Calculated properties

Compound, Space group, System, Method, Remark, Result, experiment
hcp gold, -, +1% biaxial strain in the (11-20) plane, DFT-LDA, -, density of states within about 0.2 eV of the Fermi level 0.312 states/eV per atom, -
PbSiCSn, P3m1, -, DFT-LDA, -, density of states within about 0.2 eV of the Fermi level 0.301 states/eV per atom, -
CoCu3Al5, P2/m, at 4 GPa, DFT (PBE), -, density of states within about 0.2 eV of the Fermi level 0.421 states/eV per atom; spin polarisation near the Fermi level -8.01 %, -
Fe2Ni, I4/mmm, at 4.5 GPa, WC, -, density of states within about 0.2 eV of the Fermi level 0.754 states/eV per atom; mean Fermi velocity 3.755 10⁵ m/s; spin polarisation near the Fermi level -23.16 %; largest spin moment on one atom 2.443 μB, -
VFe, Pm-3m, -, DFT-LDA, -, density of states within about 0.2 eV of the Fermi level 1.508 states/eV per atom; mean Fermi velocity 2.585 10⁵ m/s; spin polarisation near the Fermi level 58.46 %; largest spin moment on one atom 0.740 μB, "ordered moment 0.9 μB (for Fe, ordered alloy, sublattice average, slight atomic disorder, neutron diffraction)"
AuIn2Sb2, P-1, +1.5% biaxial strain in the (001) plane, r2SCAN+D3(BJ), -, density of states within about 0.2 eV of the Fermi level 0.344 states/eV per atom, -
AuAg3, Pmmn, -2.4% uniaxial strain along [010], DFT (PBE), -, density of states within about 0.2 eV of the Fermi level 0.250 states/eV per atom, -
PbGe, I-4m2, -, r2SCAN meta-GGA, -, density of states within about 0.2 eV of the Fermi level 0.475 states/eV per atom; mean Fermi velocity 12.01 10⁵ m/s, -
Sr2NbTiO6, P4/mmm, -, DFT (PBE), -, density of states within about 0.2 eV of the Fermi level 0.192 states/eV per atom, -
Al2Cu, I4/mmm, at 9 GPa, r2SCAN meta-GGA, -, density of states within about 0.2 eV of the Fermi level 0.349 states/eV per atom, -
Sr2TiCoO6, P4/mmm, +4.5% uniaxial strain along [001], DFT (PBEsol), -, "density of states within about 0.2 eV of the Fermi level 0.517 states/eV per atom; spin polarisation near the Fermi level -89.55 %; uniaxial stress, positive in tension 8.297 GPa", -
fluorite-type cobalt disilicide, Fm-3m, -, r2SCAN meta-GGA, -, density of states within about 0.2 eV of the Fermi level 0.321 states/eV per atom; mean Fermi velocity 7.872 10⁵ m/s, -
Pb4Sb2O, I4/mmm, -, DFT-LDA, doubtful, density of states within about 0.2 eV of the Fermi level 0.121 states/eV per atom, -
ScGa2P2As, P-6m2, on the lattice of ScIn2P2As, DFT-LDA, -, density of states within about 0.2 eV of the Fermi level 0.228 states/eV per atom, -
BFN, P4/mmm, +1.6% biaxial strain in the (110) plane, AM05, -, density of states within about 0.2 eV of the Fermi level 0.251 states/eV per atom; spin polarisation near the Fermi level -46.99 %; largest spin moment on one atom 3.425 μB, -
KCuWN2, P-4m2, -, optB88-vdW, -, density of states within about 0.2 eV of the Fermi level 0.594 states/eV per atom, -
HgBi3, I4/mmm, -, DFT (PBE), doubtful, density of states within about 0.2 eV of the Fermi level 0.551 states/eV per atom, -
Sr2RuHfO6, P4/mmm, -, revPBE, -, density of states within about 0.2 eV of the Fermi level 0.485 states/eV per atom; largest spin moment on one atom 0.000 μB, -
MoReS2Se2, P-6m2, -, LDA (VWN), -, density of states within about 0.2 eV of the Fermi level 0.456 states/eV per atom, -
V3Mn3Sn2, Pm, -2% uniaxial strain along [010], DFT-LDA, -, density of states within about 0.2 eV of the Fermi level 0.983 states/eV per atom; spin polarisation near the Fermi level 1.88 %; largest spin moment on one atom 1.279 μB, -
MgLaTl, P-62m, +1.6% uniaxial strain along [11-20], DFT (PBEsol), doubtful, density of states within about 0.2 eV of the Fermi level 0.276 states/eV per atom, -
fcc molybdenum, -, -, AM05, -, density of states within about 0.2 eV of the Fermi level 1.239 states/eV per atom; mean Fermi velocity 5.628 10⁵ m/s; energy relative to the bcc structure 444.3 meV/atom, -
PtSnO2, R-3m, on the lattice of PtCoO2, DFT (PBEsol), -, "density of states within about 0.2 eV of the Fermi level 0.330 states/eV per atom; mean Fermi velocity 5.165 10⁵ m/s; Drude plasma energy (mean over directions) 5.493 eV; Drude plasma energy (in the basal plane) 6.030 eV; Drude plasma energy (along c) 4.220 eV; resistivity times mean free path, ρλ (mean over directions) 10.77 10⁻¹⁶ Ω m²", -
Sr2MnWO6, Fm-3m, on the lattice of Sr2CuWO6, DFT-LDA, doubtful: the cell isn't fully relaxed, density of states within about 0.2 eV of the Fermi level 0.335 states/eV per atom; spin polarisation near the Fermi level -77.65 %; largest spin moment on one atom 1.282 μB, "unstrained Sr2MnWO6 (P21/c): ordered moment 4.54 μB (for Mn, 2.4 K, neutron powder diffraction)"